K2Mg2PSb [P3m1] by GGA-PBE → isotropic shear modulus μ (Hill approximation) 8.18 GPa, polycrystalline Young's modulus (Hill) 21.74 GPa, elastic stiffness constant C11 54.95 GPa, elastic stiffness constant C12 22.34 GPa, elastic stiffness constant C13 3.98 GPa, elastic stiffness constant C33 33.14 GPa
NiFe3O6 [R3] by CHGNet 0.3.0 (machine-learned potential) → isotropic shear modulus μ (Hill approximation) 47.89 GPa, polycrystalline Young's modulus (Hill) 125.2 GPa, elastic stiffness constant C11 187.1 GPa, elastic stiffness constant C12 86.44 GPa, elastic stiffness constant C13 73.37 GPa, elastic stiffness constant C33 145.3 GPa
Pb3SnSe4 [Cmmm] by r²SCAN → isotropic shear modulus μ (Hill approximation) 30.12 GPa, polycrystalline Young's modulus (Hill) 75.66 GPa, ν_VRH 0.256, longitudinal wave velocity of the polycrystalline aggregate 3.482 km/s, isotropic aggregate VS 1.994 km/s
MgZn2S3 [P3m1] by r²SCAN → isotropic shear modulus μ (Hill approximation) 28.90 GPa, polycrystalline Young's modulus (Hill) 76.36 GPa, elastic stiffness constant C11 118.7 GPa, elastic stiffness constant C12 50.61 GPa, elastic stiffness constant C13 42.80 GPa
S [Pm-3m] by PET-OMat-S (machine-learned potential) → isotropic shear modulus μ (Hill approximation) 23.62 GPa, polycrystalline Young's modulus (Hill) 65.17 GPa, elastic stiffness constant C11 136.4 GPa, elastic stiffness constant C12 67.18 GPa, elastic stiffness constant C44 18.21 GPa, ν_VRH 0.380; vs lab value: S (Fddd): Young's modulus = 19.5 GPa; S (amorphous, glassy): shear modulus = 2.1 GPa (273 K), Poisson's ratio = 0.379 (273 K)
wurtzite cadmium(II) sulfide by LDA → isotropic shear modulus μ (Hill approximation) 17.98 GPa, polycrystalline Young's modulus (Hill) 49.33 GPa, elastic stiffness constant C11 88.93 GPa, elastic stiffness constant C12 54.46 GPa, elastic stiffness constant C13 47.39 GPa; vs lab value: shear modulus = 15 GPa, Young's modulus = 45 GPa, C11 = 90.7 GPa, C12 = 53.21 GPa (hexagonal, single crystal, 298 K), C13 = 47.5 GPa (hexagonal, single crystal, 298 K)
Ta7WCN5 [Amm2] by SevenNet-l3i5 (machine-learned potential) → isotropic shear modulus μ (Hill approximation) 88.75 GPa, polycrystalline Young's modulus (Hill) 241.8 GPa, ν_VRH 0.362, longitudinal wave velocity of the polycrystalline aggregate 5.202 km/s, isotropic aggregate VS 2.419 km/s, Debye temperature derived from elastic moduli 354.4 K
ZrLi [Pm-3m], same cell size and shape as ZrRu by MACE-MPA-0 (machine-learned potential) → isotropic shear modulus μ (Hill approximation) 29.77 GPa, polycrystalline Young's modulus (Hill) 77.33 GPa, elastic stiffness constant C11 82.27 GPa, elastic stiffness constant C12 55.01 GPa, elastic stiffness constant C44 49.87 GPa, ν_VRH 0.299